DFT results

Ti2CTeSe (Cmcm, orthorhombic) was studied in rev-vdW-DF2, where its volume equals 21 Å³/atom.
The (110) surface of L10 NiCu (P4/mmm) (7.0 Å film) was studied in DFT (PBEsol), where its density of states within about 0.2 eV of the Fermi level equals 1.643 states/eV per atom.
MgAlB4 (Immm, orthorhombic) was studied in DFT (PBEsol), where its density of states within about 0.2 eV of the Fermi level equals 0.133 states/eV per atom.
The (110) surface of GeSiO4 (I41md) (6.5 Å film) was studied in DFT (PBEsol), where its electron affinity equals 5.5 eV.
The (11-20) facet of Mo3CrN4 (P-6m2, hexagonal) (7.0 Å thick film) was studied in DFT (PBEsol) (remark: doubtful), where its density of states within about 0.2 eV of the Fermi level equals 0.591 states/eV per atom.
Within DFT (PBE), the (100) surface of Pt2GeSi (Pmn21) (3.7 Å film) is found to have a density of states within about 0.2 eV of the Fermi level of 0.488 states/eV per atom.
BaH2 (Pnma, orthorhombic) was studied in WC (remark: doubtful: it includes the strain energy of another functional's geometry), where its energy of formation equals -0.5 eV/atom. As measured, it has a formation enthalpy of -178.7 kJ/mol (single crystal, 298 K).
A neutral missing O atom (next to 4 In) in CuIn5O8 (F-43m, cubic) (calculated in a cell of 28 atoms) was studied in PBEsol+D3(BJ), where its density of states within about 0.4 eV of the Fermi level equals 0.276 states/eV per atom.
Within PBE+D3(BJ), Cl substituting for Se (next to 3 W) in NbWSe4 (P-6m2) (25% Cl) is found to have a lattice constant a of 3.315 Å, a lattice constant c of 12.57 Å, a mean distance from the doped site to its 3 nearest neighbours of 2.571 Å and a change in volume per atom of -2.643 %.
Within r2SCAN+rVV10, Fe substituting for Cu in La2CuAl7 (P4mm) (1 in 4) (remark: doubtful: it includes the strain energy of another functional's geometry) is found to have a substitution energy of 1.3 eV.
ZnAl2Se4 (I-4) was studied in DFT (PBEsol), where its energy of formation equals -0.8 eV/atom.
Within DFT-LDA, a Mo-for-W substitution in a sheet of WTe2 (1 in every 12 substituted) (remark: doubtful: it includes the strain energy of another functional's geometry) is found to have a substitution energy of -0.6 eV.
The (100) facet of D022 TiAl3 (I4/mmm, tetragonal) (7.6 Å thick film) was studied in DFT-LDA, where its surface energy equals 2.1 J/m2.
Within DFT-LDA, TiS2 (P-3m1, trigonal) (remark: doubtful) is found to have a density of states within about 0.2 eV of the Fermi level of 0.205 states/eV per atom.
Within r2SCAN meta-GGA, a neutral Al-on-Ga antisite (site 6 of 7) in Ga7AlP8 (P3m1, trigonal) (48 atoms per supercell, pure elements as reference) (remark: doubtful: it includes the strain energy of another functional's geometry) is found to have a defect formation energy of -0.5 eV.
Within DFT (PBE), a (001)-oriented film of Te (thickness ~10 Å, S replacing the outermost Te atoms) (remark: doubtful) is found to have a density of states within about 0.2 eV of the Fermi level of 1.033 states/eV per atom.
The (010) facet of ZrTiO4 (Pc, monoclinic) (14.9 Å thick film) was studied in HSE06 hybrid DFT, where its theoretical band gap equals 4.7 eV. In the lab, bulk ZrTiO4 (alloy, Pbcn) shows a band gap of 3.65 eV (diffuse reflectance at room temperature).
Within PET-OMAD-S (machine-learned potential), WMoGeSi3 (Amm2) is found to have a shear modulus (Hill average) of 156.2 GPa, a Young's modulus (Hill average) of 372.5 GPa, a Poisson's ratio (Hill average) of 0.192, a longitudinal speed of sound in a polycrystal of 6.820 km/s, a transverse speed of sound in a polycrystal of 4.209 km/s and an elastic Debye temperature of 577.6 K.
Within DFT (PBE), a Sn-for-In substitution (next to 4 P) in In5N2P2As (I-4m2, tetragonal) (20% Sn substitution) is found to have a theoretical gap between filled and empty levels of 0.000 eV.
Within DFT-LDA, a (100)-oriented film of NbWSi4 (~8 Å slab cut parallel to {001} of the tetragonal parent structure, with As occupying the outermost Si sites) is found to have a density of states within about 0.2 eV of the Fermi level of 0.516 states/eV per atom.
Within DFT (PBE), Ga5AlP5N (Cm) is found to have a volume of 19 Å³/atom.
Within DFT (PBE), the (110) facet of orthorhombic tridymite (SiO2) (C2221, orthorhombic) (8.8 Å thick film) is found to have a theoretical band gap of 2.7 eV. Experimentally, bulk SiO2 (quartz, P3121) has a band gap of 9.0 eV (approximate).
Within PBE0@PBE, Ge5Si (Imm2, orthorhombic) is found to have a theoretical smallest direct gap of 1.299 eV.
Within PET-OMat-S (machine-learned potential), PtPd3Si4 (Cmc21, orthorhombic) is found to have a shear modulus (Hill average) of 57.57 GPa, a Young's modulus (Hill average) of 153.3 GPa, a Poisson's ratio (Hill average) of 0.331, a longitudinal speed of sound in a polycrystal of 5.153 km/s, a transverse speed of sound in a polycrystal of 2.589 km/s and an elastic Debye temperature of 349.4 K.